| crystal | space group | system | functional | remark | V/N [Å^3/atom] | expt. |
|---|---|---|---|---|---|---|
| Sr2BaIn | P4mm | - | DFT (LDA) | - | 41.7 | - |
| Mg4Hg2Te3S3 | No. 1 | - | DFT-PBEsol | - | 28.2 | - |
| MgZr2C | No. 160 | - | DFT-PBEsol | - | 18.6 | - |
| BaCaS2 | No. 166 | - | N12-SX | - | 27.7 | - |
| chalcopyrite ZnSnP2 | No. 122 | (100) plane strained biaxially by +0.8% | PET-OMat-S+D3(BJ) (machine-learned potential) | - | 22.5 | - |
| KHI2 | No. 140 | (001) plane strained biaxially by +3% | DFT-PBEsol | - | 34.8 | - |
| YIn5Bi2O14 | No. 12 | - | DFT-PBEsol | - | 12.9 | - |
| Cd3GeN | Pm-3m | - | r2SCAN+SOC | - | 18.9 | - |
| LuScS2BrCl | No. 25 | - | DFT (LDA) | - | 23.9 | - |
| WNi3 | No. 194 | - | optB88-vdW | - | 11.9 | - |
| NaKSe | No. 129 | - | DFT-r2SCAN | - | 30.5 | NaKSe (Pnma): volume 28.00 Å³/atom (diffraction) |
| KAuC2 | No. 131 | (001) plane strained biaxially by +2.4% | DFT-r2SCAN | - | 25.4 | - |
| HfSnO4 | No. 65 | external pressure of 2.5 GPa | sX-LDA | - | 11.5 | - |
| SnCl3 | No. 12 | external pressure of 8 GPa | PBEsol+D3 | doubtful: the cells may differ in a second way, such as a distortion that only some of them made, so their differences needn't come from the stated change | 21.3 | - |
| AuCu3 | No. 194 | - | DFT (LDA) | - | 12.4 | AuCu3 (Pm-3m): volume 13.08 Å³/atom (diffraction) |
| CaCu2SiS4 | No. 121 | +0.8% uniaxial deformation along [100] | DFT-PBEsol | - | 19.1 | - |
| Na2ZnSnCl6 | No. 146 | - | DFT-r2SCAN | - | 24.9 | - |
| Ni6In2N | No. 225 | - | DFT-r2SCAN | - | 11.9 | - |
| SrLa2S2F4 | No. 139 | - | PET-MAD-S 1.6 (machine-learned potential) | - | 18.1 | - |
| SiSe2 | No. 122 | (001) plane strained biaxially by +2.4% | DFT-r2SCAN | - | 27.0 | unstrained SiSe2 (Ibam): volume 28.28 Å³/atom (diffraction) |
| SnSiC | Imm2 | - | rMS-RPBEl | - | 17.4 | - |
| ScGaZnO4 | No. 160 | - | DFT-r2SCAN | - | 11.3 | - |
| SnFBr | C2/m | at 4 GPa | DFT (LDA) | - | 18.7 | - |
| HfFeNiSi2 | No. 119 | -2.4% uniaxial deformation along [001] | MS-B86bl | - | 13.1 | - |